[PBEsol+DMFT] Fe6Co [R-3m, rhombohedral], at 3 GPa: largest lasting moment of a d shell in the paramagnet = 1.837 μB, largest instantaneous moment of a d shell = 2.365 μB
[r2SCAN+D3(BJ)] MgPd2Ag [P4/mmm, tetragonal]: volume = 15.5 Å³/atom
[vdW-DF-cx] Cu2HgSnSSe3 [Cm, monoclinic], uniaxial [001] strain of -1.5%, laterally clamped: energy relative to the unstrained cell = 1.413 meV/atom, uniaxial stress, positive in tension = -1.254 GPa
[rSCAN] Hf3In2 [R-3m], at 1 GPa: volume = 21.4 Å³/atom
[r²SCAN] Ir3Te4 [R-3m, rhombohedral], +0.8% equibiaxial strain in (11-20): computed band gap = 0.00 eV
[PET-OMAD-S (machine-learned potential)] HfMoSn2S8 [C2/m], +0.8% biaxial strain in the (001) plane: energy relative to the unstrained cell = 0.732 meV/atom, mean in-plane stress, positive in tension = 0.665 GPa
[PET-OMat-S (machine-learned potential)] Ag2SnPbTe4 [Fmm2, orthorhombic]: shear modulus (Hill average) = 3.84 GPa, Young's modulus (Hill average) = 11.06 GPa, Poisson's ratio (Hill average) = 0.441, longitudinal speed of sound in a polycrystal = 2.501 km/s, transverse speed of sound in a polycrystal = 0.811 km/s, elastic Debye temperature = 82.18 K
[LDA] AlB2-type chromium diboride [P6/mmm, hexagonal]: density of states within about 0.2 eV of the Fermi level = 0.869 states/eV per atom, mean Fermi velocity = 2.691 10⁵ m/s, spin polarisation near the Fermi level = 53.45 %, largest spin moment on one atom = 0.516 μB [observed: ordered moment 0.5 μB (for Cr, in a cycloidal order, by neutron scattering, on a very thin sample)]
[rev-vdW-DF2] SrBi2O4 [R-3m]: shear modulus (Hill average) = 10.75 GPa, Young's modulus (Hill average) = 30.25 GPa, elastic constant C11 = 119.3 GPa, elastic constant C12 = 95.28 GPa, elastic constant C13 = 24.20 GPa
[PET-OMAD-S+D3(BJ) (machine-learned potential)] Ga7As5Sb2 [R3m, rhombohedral]: formation energy = -0.19 eV/atom
[PBEsol] nickeline (nickel monoarsenide), +0.75% equibiaxial strain in (0001) (remark: without LO-TO splitting): highest zone-center phonon = 306 cm-1
[HSE06] CaAu5Si2 [Immm, orthorhombic]: formation energy = -0.29 eV/atom
[PET-OMat-S (machine-learned potential)] SnCd2STe2 [P-3m1]: lowest optical phonon at the zone centre (negative if imaginary) = -53.32 cm⁻¹
[DD-RSH-CAM] cubic perovskite calcium zirconium trioxide: computed band gap = 6.27 eV
[MGGAC] Pd2CdIn5 [Amm2, orthorhombic]: computed band gap = 0.00 eV
[PBEsol] Hf2O [P-3m1]: elastic Debye temperature = 376.7 K
[r²SCAN] B19 TiPd [Pmma], -1% uniaxial strain along [001]: density of states within about 0.2 eV of the Fermi level = 1.080 states/eV per atom, mean Fermi velocity = 3.180 10⁵ m/s, energy relative to the unstrained cell = 0.931 meV/atom, uniaxial stress, positive in tension = -1.725 GPa
[SevenNet-0 (machine-learned potential)] Cu3Pd3In2SnSb [Pm, monoclinic], +1% equibiaxial strain in (001): volume = 18.5 Å³/atom
[HSE06] Cs2SCl4Br2 [I4/mmm]: volume = 33.1 Å³/atom
[EAM (force field)] Ta3AgAu [Fmm2, orthorhombic], Fmm2-ordered (remark: doubtful: it relaxed to a cell whose proportions differ from the given one's by over 8%): volume = 18.2 Å³/atom
[r²SCAN] NbW3Se7Te [P3m1, trigonal] (remark: doubtful: it includes the strain energy of another functional's geometry): formation energy = -0.63 eV/atom
[HSE06] Sc2FeGa4Sn2 [I4/mmm, tetragonal], -0.75% equibiaxial strain in (001): computed band gap = 0.00 eV
[PET-OMat-S (machine-learned potential)] Pb3Si13 [R3m, rhombohedral] (remark: without LO-TO splitting): highest zone-center phonon = 466 cm-1
[HISS] RuPd4PtSi3 [Amm2, orthorhombic]: density of states within about 0.2 eV of the Fermi level = 0.231 states/eV per atom
[SCAN] Pd4Au5 [C2/m, monoclinic] (remark: doubtful): refractive index at 589 nm = 2.231, extinction coefficient at 589 nm = 3.691
[LDA] Li3TaSSe3 [R3m, rhombohedral]: volume = 27.3 Å³/atom
[r2SCAN+rVV10] As2SeSBr2 [Pm, monoclinic]: volume = 26.0 Å³/atom
[r²SCAN] KLiTlSb [R3m, rhombohedral]: shear modulus (Hill average) = 9.26 GPa, Young's modulus (Hill average) = 23.70 GPa, elastic constant C11 = 39.63 GPa, elastic constant C12 = 14.45 GPa, elastic constant C13 = 10.17 GPa
[WC] SrLa4Mg [P4/mmm] (remark: without LO-TO splitting): highest zone-center phonon = 201 cm-1
[rev-vdW-DF2] W2V2S5Te3 [P3m1, trigonal]: formation energy = -0.66 eV/atom
[PBEsol] lanthanum lutetium oxide [P3m1, trigonal]: electron effective mass = 1.07 m_e
[PET-OMat-S (machine-learned potential)] nickel monoaluminide [R-3m, rhombohedral]: elastic constant C44 = 56.67 GPa, Poisson's ratio (Hill average) = 0.328, longitudinal speed of sound in a polycrystal = 6.029 km/s, transverse speed of sound in a polycrystal = 3.052 km/s, elastic Debye temperature = 438.3 K [observed: NiAl (CsCl type (B2), Pm-3m): Poisson's ratio 0.31]